* ZrGeSiN4 (Imma, no. 74): MS0 electron band mass 0.37 m₀
* Ge5S2SeTe2 (C2/m, no. 12): SOGGA (remark: doubtful: it includes the strain energy of another functional's geometry) ΔH_f -0.2 eV per atom
* Mg2GaSi (Amm2), -2.25% uniaxial strain along [100], other dimensions held: DFT-LDA DOS within ~0.2 eV of E_F 0.217 states/eV per atom, mean carrier speed at the Fermi energy 8.449 10⁵ m/s, strain-induced change in total energy 4.294 meV per atom, applied uniaxial stress (σ > 0 for tension) -3.401 GPa
* W2Rh (Fd-3m, no. 227), at the lattice parameters of Cr2Rh: r2SCAN meta-GGA DOS within ~0.2 eV of E_F 0.469 states/eV per atom
* SnCd4Se5 (I-4, no. 82): DFT (PBEsol) (remark: without LO-TO splitting) highest optical phonon frequency at Γ 182 cm⁻¹
* HfIrCu (Cmcm): HSE06 hybrid DFT DOS within ~0.2 eV of E_F 0.457 states/eV per atom, G_H 67.01 GPa, Hill-averaged Young's modulus 179.7 GPa, ν_H 0.341, longitudinal sound velocity v_l (polycrystalline) 4.324 km s⁻¹, transverse acoustic velocity v_T in polycrystalline form 2.124 km s⁻¹
* Rb2InBiI6 (R3, no. 146), P = 1 GPa: DFT (PBEsol) mean atomic volume 43 Å3/atom
* Rb3Ag2I5 (Immm): DFT (PBEsol) ΔH_f -1.1 eV per atom
* Ca4Nb2S9 (P6_3/m, no. 176): DFT (PBEsol) ΔH_f -1.5 eV per atom
* Sb4Se4Br3Cl (Cm, no. 8): PBEsol+D3(BJ) calculated band gap 0.8 eV
* Ta4C2PS (P-6m2, no. 187): SOGGA11 mean atomic volume 14 Å3/atom
* Cd3Zn2S3Se2 (R3m): r2SCAN+D3(BJ)-ATM (remark: doubtful: it includes the strain energy of another functional's geometry) ΔH_f -0.8 eV per atom
* ZnSc4Zr (P4/mmm, no. 123): TPSS DOS within ~0.2 eV of E_F 1.263 states/eV per atom
* CaMoSe4 (I4_1/a, no. 88): TASK orientationally averaged effective hole mass (harmonic average) 0.941 m₀
* SrAl2Te4 (I422, no. 97), (001) plane strained biaxially by -2.25%, remaining dimensions unchanged: HSE06 hybrid DFT calculated band gap 2.2 eV
* yttrium orthovanadate (YVO4) (Cmcm, no. 63): PET-OMat-S (machine-learned potential) mean atomic volume 16 Å3/atom [measured: YVO4 (I41/amd): volume = 13.28 Å³/atom (diffraction)]